DFT results

Within HSE06, the (110) surface of Hf2MoPd (P4/mmm) (4.7 Å film) is found to have a work function φ of 4.13 eV.
Within GAM, a (010) film of Ni3AsS (about 13 Å thick (on the ordered crystal's own axes), with O for the outermost S) is found to have a work function φ of 4.78 eV.
BiMg8 (I4/mmm) was studied in PET-OMat-S (machine-learned potential), where its elastic constant C44 equals 16.33 GPa, its Poisson's ratio ν_H in the Hill approximation equals 0.323, its v_L (polycrystal) equals 4.420 km s⁻¹, its transverse acoustic velocity v_T in polycrystalline form equals 2.258 km s⁻¹ and its Debye temperature from elastic wave velocities equals 262.0 K.
Within optB88-vdW, a (110) film of PtAl (about 9 Å thick, with Ga for the outermost Al) is found to have a work function φ of 4.90 eV.
Hf substituting for V in VCo3 (Pm-3m) (12.5% Hf) was studied in r2SCAN+SOC, where its average DOS within approximately ±0.4 eV of the Fermi level equals 0.842 states/eV per atom.
A Sb-on-Ge substitution in PdGeSe4 (P-1) (on 1 of 6 sublattice sites) was studied in r2SCAN+D3(BJ), where its average DOS within approximately ±0.4 eV of the Fermi level equals 0.312 states/eV per atom.
Within LDA, an In-on-Hg substitution in SnHgAg2Te4 (I-42m) (on 1 of 4 sublattice sites) (remark: doubtful: it includes the strain energy of another functional's geometry) is found to have an energy of substitution of -0.35 eV.
Within PBEsol, a (100) slab of Rh5V4 (around 8 Å thick, {110} surface in the parent cubic setting) is found to have a length of lattice vector a of 3.748 Å, a b-axis lattice constant of 8.003 Å, a mean NN distance of 2.480 Å and a separation of the outermost nuclei along the surface normal of 6.549 Å.
Within rVV10, an atomically thin sheet of CuAsO2 (P-1) (2 ML) is found to have a calculated energy gap of 1.52 eV.
Neutral antisite Ag on the Al sublattice (site 4 of 4) in Al5Ga2Ag (C2/m) (32 atoms per supercell, pure elements as reference) was studied in r2SCAN+D4+SOC (remark: doubtful: it includes the strain energy of another functional's geometry), where its defect formation enthalpy ΔH_f equals -0.05 eV.
Within r²SCAN, a (010)-oriented surface of UCaBa2O6 (P2_1/c) (9.1-Å-thick slab) is found to have an IP of 4.88 eV.
A (11-20)-oriented surface of TlLaSSe (R3m) (8.6-Å-thick slab) was studied in N12-SX, where its calculated energy gap equals 2.78 eV.
NbMo3C2N2 (P-6m2) was studied in LDA, where its average DOS within approximately ±0.4 eV of the Fermi level equals 0.271 states/eV per atom.
The (100) surface of HfGeO4 (P4/nbm) (12.7 Å film) was studied in HSE06, where its surface energy σ equals 0.99 J/m².
A (001)-oriented surface of AuRbBr4 (P2_1/c) (4.4-Å-thick slab) was studied in PBEsol, where its surface energy σ equals 0.08 J/m².
Within LDA, a (010) slab of Al2Ru3Ti (around 13 Å thick, {110} surface in the parent cubic setting, substitutional Ga on the outermost Al sites) is found to have a work function φ of 4.92 eV.
Al2Zn2Au5 (C2/m) was studied in vdW-DF2, where its average DOS within approximately ±0.2 eV of the Fermi level equals 0.259 states/eV per atom.
Cd2Mg6KRbP6 (Fmm2) was studied in PET-MAD-S 1.6+D3(BJ) (machine-learned potential), where its transverse acoustic velocity v_T in polycrystalline form equals 2.521 km s⁻¹ and its Debye temperature from elastic wave velocities equals 291.0 K.
Experiment gives W (Pm-3n) a volume of 16.42 Å³/atom (diffraction). W (Pm-3n) was studied in r2SCAN+D3(BJ), where its volume per atom equals 16.0 Å^3/atom.
A (100)-oriented surface of WNb2Si2 (P4/mbm) (13.1-Å-thick slab) was studied in HSE12s, where its calculated energy gap equals 0.00 eV.
A Se-on-P substitution (next to 4 Al) in Al2GaInP4 (P222_1) (on 1 of 16 sublattice sites) was studied in r²SCAN, where its length of lattice vector a equals 5.620 Å, its b-axis lattice constant equals 11.07 Å, its lattice constant c equals 5.607 Å, its ⟨d_NN⟩ (dopant site, 4-fold coordination) equals 2.539 Å and its atomic volume change ΔΩ/Ω_0 equals 0.586 %.
Within r²SCAN, a Cl-on-Se substitution (8-fold site) in Pd3Se2 (Cmcm) (on 1 of 12 sublattice sites) is found to have a length of lattice vector a of 3.619 Å, a b-axis lattice constant of 12.23 Å, a lattice constant c of 7.810 Å, a ⟨d_NN⟩ (dopant site, 8-fold coordination) of 2.816 Å and an atomic volume change ΔΩ/Ω_0 of 0.335 %.
KTlInTiCl6 (R3) was studied in r²SCAN, where its volume per atom equals 29.5 Å^3/atom.
Within HSE06, Ga2Ru8Ta5Zr (P2/m) (remark: doubtful: it includes the strain energy of another functional's geometry) is found to have a Zr3Ru4Ga–Ta3Ru4Ga mixing energy (R-3m endmembers as reference) of -9.517 meV/atom.